First-principles data

Calculations on NiRuY₂Zn (space group Imm2) (-1% equibiaxial strain in (001)) with MACE-MPA-0 (machine-learned potential) (remark: without LO-TO splitting) yield a maximum zone-center phonon frequency (no LO-TO splitting) of 193 cm^-1. With DFT-PBEsol, we obtain for ordered In₀.₅Al₀.₅N (space group Pmm2) (remark: without LO-TO splitting) a maximum zone-center phonon frequency (no LO-TO splitting) of 731 cm^-1. Calculations on ilmenite-type NaNbO3 (space group R-3) (+2% biaxial strain in the (0001) plane, other dimensions held) with DFT-r2SCAN (remark: without LO-TO splitting) yield a maximum zone-center phonon frequency (no LO-TO splitting) of 775 cm^-1. Calculations on FeV₂ (space group P3̄m1) (2.5 GPa) with HISS (remark: without LO-TO splitting) yield a maximum zone-center phonon frequency (no LO-TO splitting) of 341 cm^-1. With PET-OMAD-S (machine-learned potential), we obtain for CsCl-type FeSi (3 GPa) (remark: without LO-TO splitting) a maximum zone-center phonon frequency (no LO-TO splitting) of 334 cm^-1. When FeSi (cubic B20, P213) at ambient pressure is measured, the highest zone-centre phonon is 454 cm⁻¹ (single crystal, 4 K, far-infrared reflectivity). Calculations on ClLi₄N (space group R3̄m) (+0.5% equibiaxial strain in (0001)) with DFT-PBEsol (remark: without LO-TO splitting) yield a maximum zone-center phonon frequency (no LO-TO splitting) of 621 cm^-1. Calculations on YLuV2O8 (space group I-4) (on the lattice of LuInV2O8) with DFT-HSE06 (remark: without LO-TO splitting) yield a maximum zone-center phonon frequency (no LO-TO splitting) of 896 cm^-1. With optPBE-vdW, we obtain for Se₂Te (space group C2) (ε_[010] = -0.8%, uniaxial) (remark: doubtful: it relaxed to a cell whose proportions differ from the given one's by over 8%; without LO-TO splitting) a maximum zone-center phonon frequency (no LO-TO splitting) of 175 cm^-1. With DFT-r2SCAN, we obtain for AsPdSc (space group F4̄3m) (remark: without LO-TO splitting) a maximum zone-center phonon frequency (no LO-TO splitting) of 229 cm^-1. With DFT-PBEsol, we obtain for CdPb₄Se₅ (space group R3̄m) (remark: without LO-TO splitting) a maximum zone-center phonon frequency (no LO-TO splitting) of 152 cm^-1. Calculations on As₃Ga₂In (space group I4̄m2) with DFT-PBEsol (remark: without LO-TO splitting) yield a maximum zone-center phonon frequency (no LO-TO splitting) of 251 cm^-1. With DFT-PBEsol, we obtain for InMn₂Sn (space group P4/mmm) (remark: not the ground state; without LO-TO splitting) a maximum zone-center phonon frequency (no LO-TO splitting) of 216 cm^-1.